DFT results

At the r²SCAN+D4 level, tetragonal Li2AgBiS4 (I-42m) shows a cell volume per atom of 22.7 Å³/atom.

At the r²SCAN+D4 level, MgZn4Se5 (R3m) shows a cell volume per atom of 23.2 Å³/atom.

At the r²SCAN+D3(BJ)-ATM level, hexagonal CaSn3O4 (P-62c) shows a cell volume per atom of 16.9 Å³/atom.

According to optB88-vdW, tetragonal BaCaLa2Au (P4/mmm) has a cell volume per atom of 40.3 Å³/atom.

According to DFT (PBEsol), monoclinic Ba3Cu2AgO6 (C2/m) has a cell volume per atom of 15.3 Å³/atom.

At the MACE-MPA-0 (machine-learned potential) level, monoclinic LaPd2Sn2 (C2/m) shows a cell volume per atom of 23.7 Å³/atom.

At the PET-OMat-S (machine-learned potential) level, tetragonal SrCr2C2 (I4/mmm) ((001) plane strained biaxially by -1%) shows a cell volume per atom of 14.1 Å³/atom.

According to DFT (PBEsol), ScMgAu2 (P4/mmm) has a cell volume per atom of 18.2 Å³/atom.

According to DFT (PBEsol), tetragonal AgCuHgPbSe4 (I-4) has a cell volume per atom of 26.4 Å³/atom.

According to r²SCAN+D3(BJ), tetragonal FrLiHgS2 (I-4m2) has a cell volume per atom of 26.1 Å³/atom.

At the PBEsol+SOC level, trigonal PtCu2 (P-3m1) shows a cell volume per atom of 12.8 Å³/atom.

At the hybrid DFT (HSE06) level, rhombohedral Ca2BiSbO6 (R-3) shows a cell volume per atom of 14.0 Å³/atom.

According to optB86b-vdW, rhombohedral BaPdCdGa (R3m) (-2% [0001] uniaxial strain) has a cell volume per atom of 25.8 Å³/atom.

According to DFT (PBEsol), tetragonal CaRu2Ge2 (I4/mmm) has a cell volume per atom of 17.7 Å³/atom.

According to r²SCAN+D3(BJ), orthorhombic LuGaTe3 (Cmc21) has a cell volume per atom of 32.9 Å³/atom.

At the DFT (LDA) level, orthorhombic Ca2Co2BSi (Immm) shows a cell volume per atom of 16.9 Å³/atom.

At the DFT (r2SCAN) level, tetragonal Nb2MoCo (P4/mmm) (+1.2% [001] uniaxial strain) shows a cell volume per atom of 15.8 Å³/atom.

When unstrained Si (Fd-3m) is measured, the volume is 20.02 Å³/atom (diffraction). At the WC level, lonsdaleite Si (-1% [0001] uniaxial strain) shows a cell volume per atom of 20.2 Å³/atom.

According to MS-B86bl, cubic PdInSn (F-43m) has a cell volume per atom of 22.0 Å³/atom.

According to SevenNet-l3i5 (machine-learned potential), trigonal Al2BP3 (P3m1) has a cell volume per atom of 17.5 Å³/atom.

According to hybrid DFT (HSE06), monoclinic MgCd2HgS2Se2 (Pm) has a cell volume per atom of 26.6 Å³/atom.

According to DFT (LDA), tetragonal PdIn2 (I4/mcm) has a cell volume per atom of 19.5 Å³/atom.

According to DFT (PBEsol), tetragonal SrCa2LaNi (P4/mmm) has a cell volume per atom of 34.7 Å³/atom.

Measurements on IrSn (P63/mmc) find a volume of 19.05 Å³/atom (diffraction). According to DFT (LDA), NiAs-type IrSn (P63/mmc) has a cell volume per atom of 18.9 Å³/atom.

According to optB88-vdW, orthorhombic MoRu (Pmma) has a cell volume per atom of 14.8 Å³/atom.

At the DFT (r2SCAN) level, rhombohedral SrCa3Ag6Ga2 (R3m) shows a cell volume per atom of 21.9 Å³/atom.

According to DFT (LDA), triclinic Cd2SiGePSbAs2 (P1) has a cell volume per atom of 24.4 Å³/atom.

At the PET-OMat-S (machine-learned potential) level, rhombohedral LaCo (R-3m) shows a cell volume per atom of 25.4 Å³/atom.

At the PET-OMAD-S+D3(BJ) (machine-learned potential) level, monoclinic Na2YBiTe4 (P2/m) shows a cell volume per atom of 29.4 Å³/atom.

As measured, ZnTe (F-43m) has a volume of 28.22 Å³/atom (diffraction). At the r²SCAN+D3(BJ) level, rhombohedral ZnTe (R-3m) shows a cell volume per atom of 27.8 Å³/atom.

At the DFT (r2SCAN) level, monoclinic CuAgB2S2Se2 (C2) ((010) plane strained biaxially by +1.6%) shows a cell volume per atom of 16.7 Å³/atom.

At the vdW-DF-cx level, orthorhombic YAgSSe (Cmm2) shows a cell volume per atom of 22.2 Å³/atom.